Calculated properties

Calculations on Sn2SiGe2 (space group R3m) (under an applied pressure of 8 GPa) with GFN1-xTB (tight binding) yield an average volume per atom of 24.6 Å3/atom.

With HSE06, we obtain for La3Tl3S3TeSe2 (space group Cm) an average volume per atom of 32.1 Å3/atom.

With r2SCAN, we obtain for Zn4GaAl (space group Pmmm) an average volume per atom of 15.2 Å3/atom.

With AM05, we obtain for Ag2TeI4 (space group I4/m) (ε_biax = +1.6% in the (100) plane) an average volume per atom of 41.5 Å3/atom.

Calculations on In2Ga3As4P (space group I-4m2) with PET-MAD-S 1.6 (machine-learned potential) yield an average volume per atom of 24.5 Å3/atom.

With MACE-MPA-0 (machine-learned potential), we obtain for Sr3Sc2Li2O5Se2 (space group I4/mmm) an average volume per atom of 16.8 Å3/atom.

Measurements on unstrained SrV2O6 (Pnma) find a volume of 12.49 Å³/atom (diffraction). With CHGNet 0.3.0+D3(BJ) (machine-learned potential), we obtain for SrV2O6 (space group C2/m) (ε_biax = +0.8% in the (010) plane) an average volume per atom of 13.3 Å3/atom.

Calculations on Lu2PdZnO6 (space group R-3) with WC yield an average volume per atom of 11.7 Å3/atom.

With PBEsol, we obtain for Na2SrGeI6 (space group R3) an average volume per atom of 38.2 Å3/atom.

In the lab, unstrained GaN (P63mc) shows a volume of 11.52 Å³/atom (diffraction). With Tersoff (force field), we obtain for wurtzite GaN (space group P63mc) (ε_biax = -2% in the (10-10) plane) an average volume per atom of 11.1 Å3/atom.

Calculations on V3Co6Zn2Ga (space group Immm) with r2SCAN yield an average volume per atom of 11.5 Å3/atom.

Calculations on CaV2O6 (space group C2/m) with PBEsol (remark: doubtful) yield an average volume per atom of 14.9 Å3/atom.

With HSE06, we obtain for ZnCd2Se3 (space group P3m1) an average volume per atom of 27.0 Å3/atom.

Experiment gives NbIr3 (Pm-3m) at ambient pressure a volume of 14.75 Å³/atom (diffraction). With PET-OMAD-S (machine-learned potential), we obtain for L12 NbIr3 (under an applied pressure of 2 GPa) an average volume per atom of 14.5 Å3/atom.

With HISS, we obtain for La3Te2S (space group P-3m1) (under an applied pressure of 4 GPa) an average volume per atom of 29.2 Å3/atom.

With PBEsol+D3(BJ), we obtain for CsCd4P2As (space group P4/mmm) an average volume per atom of 24.3 Å3/atom.

With PET-OMAD-S (machine-learned potential), we obtain for Ti2TaAl5 (space group I4/mmm) an average volume per atom of 15.6 Å3/atom.

With HSE06, we obtain for CoAlSi (space group P21/m) an average volume per atom of 13.2 Å3/atom.

Calculations on Pd3Ga2B (space group Pmm2) with HISS+SOC yield an average volume per atom of 13.7 Å3/atom.

With HISS, we obtain for Mg2C3 (space group C2/m) an average volume per atom of 10.7 Å3/atom.

Calculations on Mg3HgSe4 (space group Pm-3m) with HSE06 yield an average volume per atom of 21.4 Å3/atom.

Calculations on Hf2MoC3 (space group C2/m) with MACE-MPA-0 (machine-learned potential) yield an average volume per atom of 11.8 Å3/atom.

With HSE06, we obtain for K2CoF2Br2 (space group C2/m) (+1% biaxial strain in the (001) plane) an average volume per atom of 23.6 Å3/atom.

In the lab, unstrained Ta3AlC2 (P63/mmc) shows a volume of 13.32 Å³/atom (293 K, diffraction). Calculations on Ta3AlC2 MAX phase (uniaxial strain ε = +1.5% along [1-100]) with r2SCAN yield an average volume per atom of 13.3 Å3/atom.

With r2SCAN+SOC, we obtain for D019 Ti3Sn (space group P63/mmc) an average volume per atom of 17.8 Å3/atom.

With r2SCAN, we obtain for GaAl3P2As2 (space group Amm2) (at 2 GPa) an average volume per atom of 21.1 Å3/atom.

With PBEsol, we obtain for Rb3BrI2 (space group P-3m1) an average volume per atom of 45.6 Å3/atom.

With vdW-DF3-opt1, we obtain for RuLiZn2 (space group P4/mmm) an average volume per atom of 13.0 Å3/atom.

With PBEsol, we obtain for AgCu (space group P63/mmc) an average volume per atom of 16.0 Å3/atom.

Calculations on HfMo3Se2Te6 (space group P3m1) with BEEF-vdW yield an average volume per atom of 26.7 Å3/atom.

With N12, we obtain for Ba2IrZnN (space group P4/mmm) an average volume per atom of 24.8 Å3/atom.

In the lab, unstrained K3VO4 (I-42m) shows a volume of 17.82 Å³/atom (diffraction). Calculations on K3VO4 (space group I-42m) (+1% biaxial strain in the (001) plane) with PET-OMat-S (machine-learned potential) yield an average volume per atom of 21.2 Å3/atom.